In the lab, Si0.75Ge0.25 (diamond-type random alloy, Fd-3m) shows a highest zone-centre phonon of 502 cm⁻¹ (film, 300 K, Raman scattering). We ran Tersoff (force field) on GeSi3 [Imm2] (+1% biaxial strain in the (010) plane) (remark: without LO-TO splitting) and found that its ω_max(Γ) is 517 cm⁻¹.
When monoclinic Sn₄CuPdNi₂ [P2/m, No. 10] is calculated with SevenNet-l3i5 (machine-learned potential) (remark: without LO-TO splitting), the ω_max(Γ) is 247 cm⁻¹.
We ran PET-OMat-S+D3(BJ) (machine-learned potential) on rhombohedral ordered InSe₀.₅S₀.₅ [R3m, No. 160] (ε_[0001] = +1.5%, uniaxial) (remark: without LO-TO splitting) and found that its ω_max(Γ) is 263 cm⁻¹.
We ran PET-OMAD-S (machine-learned potential) on orthorhombic W₂MoS₉ [Cmmm, No. 65] (remark: without LO-TO splitting) and found that its ω_max(Γ) is 455 cm⁻¹.
We ran GGA-PBE on trigonal Zn₂MgS₂Se [P3m1, No. 156] (biaxial ε_∥ = +1.5%, (0001) plane) (remark: without LO-TO splitting) and found that its ω_max(Γ) is 338 cm⁻¹.
We ran GGA-PBE on orthorhombic WTaN₂ [Pmm2, No. 25] ((010) biaxial strain, ε_∥ = +3%, ε_⊥ = 0) (remark: without LO-TO splitting) and found that its ω_max(Γ) is 530 cm⁻¹.
When CsCl-type ScMg is calculated with r2SCAN+rVV10 (remark: without LO-TO splitting), the ω_max(Γ) is 272 cm⁻¹.
When CuAu-ordered In₀.₅Ga₀.₅Sb (applied [110]–[001] shear of +5.4%) is calculated with GGA-PBE (remark: without LO-TO splitting), the ω_max(Γ) is 198 cm⁻¹.